NbTiO4 [Pmn2_1, #31] was studied in PBEsol, where its formation energy per atom equals -2.9 eV/atom. Within PBE, ZrMoCSn [Pmm2, #25] is found to have a DOS near EF (about ±0.2 eV) of 0.949 states/eV per atom and a mean carrier speed at the Fermi energy of 2.833 10⁵ m/s. ordered Sc0.75In0.25N [P2_1/m, #11] (-0.75% uniaxial strain along [100]) was studied in PBE, where its mean atomic volume equals 12 Å³ per atom. 4H-SiC [P63mc] (started as P63mc) was studied in WC, where its mean atomic volume equals 10 Å³ per atom. Measurements on SiC (R3m) find a volume of 10.36 Å³/atom (diffraction). ZnCu3S4 [P4mm] was studied in PET-OMat-S (machine-learned potential) (remark: doubtful: it includes the strain energy of another functional's geometry), where its formation energy per atom equals 0.0 eV/atom. ordered Hf0.25Zr0.75O2 [Amm2, #38] was studied in PBEsol, where its formation energy per atom equals -3.5 eV/atom. Within PBEsol, MgZrTa2O8 [P2, #3] is found to have a density ρ of 7.244 g cm⁻³, an average nearest-neighbour interatomic distance of 1.953 Å, a unit-cell edge length a of 4.798 Å, a unit-cell parameter b of 5.689 Å, a lattice constant c of 5.086 Å and a conventional unit-cell parameter β of 91.67 deg. ordered Ti0.5Zr0.5O2 [Cmmm, #65] was studied in PBE, where its hole effective mass (harmonic mean over directions) equals 1.898 m0.